Computed values

Task: estimate the PBEsol result for SnCuBa (space group C2/m, no. 12).
Answer: mean density of states in a window of roughly ±0.2 eV centred on E_F 0.593 states/eV per atom

Task: estimate the r2SCAN result for the (11-20) surface of ordered Ba0.5Sr0.5F (space group R-3m, no. 166) (film thickness 11.0 Å).
Answer: mean density of states in a window of roughly ±0.2 eV centred on E_F 0.280 states/eV per atom

Q: What does MS-PBEl give for the (110) surface of MoGaO4 (space group I41md) (9.2 Å film)?
A: The mean density of states in a window of roughly ±0.2 eV centred on E_F is 0.090 states/eV per atom, the spin polarization around the Fermi energy is 99.02 % and the maximum site-projected spin moment is 1.325 μB.

Q: What does PBEsol give for the (100) surface of Au3V (space group P4/nmm, no. 129) (film thickness 9.3 Å)?
A: The mean density of states in a window of roughly ±0.2 eV centred on E_F is 0.524 states/eV per atom.

Task: estimate the HSE06 result for the (110) surface of HfY2N3 (space group I4/mmm, no. 139) (film thickness 9.5 Å).
Answer: mean density of states in a window of roughly ±0.2 eV centred on E_F 0.172 states/eV per atom

Task: estimate the TM result for a two-dimensional (2D) nanosheet of TaHfS3Se (space group Pm, no. 6) (3L).
Answer: mean density of states in a window of roughly ±0.2 eV centred on E_F 0.383 states/eV per atom

Q: What does PBEsol give for AlGaHf (space group P4/nmm, no. 129)?
A: The mean density of states in a window of roughly ±0.2 eV centred on E_F is 0.386 states/eV per atom.

Q: What does r2SCAN give for Mo2Ge3 (space group C2/m, no. 12)?
A: The mean density of states in a window of roughly ±0.2 eV centred on E_F is 0.483 states/eV per atom.

Q: What does r2SCAN give for the (10-10) surface of La2Rh3Ge (space group P63/mmc) (14.6 Å film)?
A: The mean density of states in a window of roughly ±0.2 eV centred on E_F is 0.637 states/eV per atom.

Q: What does rVV10 give for UAu2 (space group P6/mmm) (remark: not the ground state)?
A: The mean density of states in a window of roughly ±0.2 eV centred on E_F is 1.603 states/eV per atom, the average Fermi velocity is 1.997 10⁵ m/s, the spin polarization around the Fermi energy is 66.53 % and the maximum site-projected spin moment is 1.938 μB.
When it is measured, the ordered moment is 1 μB (for U, 2 K, magnetometry and neutron diffraction).

Q: What does HSE06 give for the (10-10) surface of La2Rh3Zn (space group P63/mmc) (14.5 Å film)?
A: The mean density of states in a window of roughly ±0.2 eV centred on E_F is 0.533 states/eV per atom.

Task: estimate the HSE06 result for the (100) surface of V5Ir (space group Cmmm) (6.4 Å film).
Answer: mean density of states in a window of roughly ±0.2 eV centred on E_F 0.654 states/eV per atom

Q: What does LDA give for KRhF6 (space group R-3)?
A: The mean density of states in a window of roughly ±0.2 eV centred on E_F is 0.790 states/eV per atom, the spin polarization around the Fermi energy is -99.24 % and the maximum site-projected spin moment is 1.112 μB.

Q: What does r2SCAN give for the (010) surface of Al6Cu5Ni (space group Cmmm, no. 65) (film thickness 12.3 Å)?
A: The mean density of states in a window of roughly ±0.2 eV centred on E_F is 0.217 states/eV per atom.

Task: estimate the r²SCAN+SOC result for the (100) surface of Ga2HfY2 (space group P4/mbm, no. 127) (film thickness 10.9 Å).
Answer: mean density of states in a window of roughly ±0.2 eV centred on E_F 0.960 states/eV per atom

Q: What does PBEsol give for Zr6GaBi2 (space group P-62m)?
A: The mean density of states in a window of roughly ±0.2 eV centred on E_F is 0.379 states/eV per atom, the VRH shear modulus G is 54.41 GPa, the Young's modulus E in the Hill approximation is 140.5 GPa, the C11 is 190.5 GPa, the C12 is 85.87 GPa and the C13 is 79.71 GPa.